Computed values

Calculations on Co4NiSi10 (cobalt nickel silicide) (#71) (at 8 GPa) with r2SCAN yield an a of 3.714 Å, a b lattice parameter of 5.250 Å, a c-axis length of 18.59 Å, a volumetric mass density of 5.270 g/cm³, an average nearest-neighbor distance ⟨d_NN⟩ of 2.262 Å and a shortest Si–neighbor distance in the first coordination shell of 2.254 Å.
Calculations on wurtzite lithium chloride with PBEsol yield an a of 3.883 Å, a c-axis length of 6.170 Å, a volumetric mass density of 1.747 g/cm³ and an average nearest-neighbor distance ⟨d_NN⟩ of 2.356 Å. As measured, LiCl (P63mc) has a = 3.852, c = 6.118 Å (film, 223 K, powder X-ray diffraction). As measured, LiCl (rock salt, Fm-3m) has a density of 2.068 g/cm³ (295 K, X-ray density).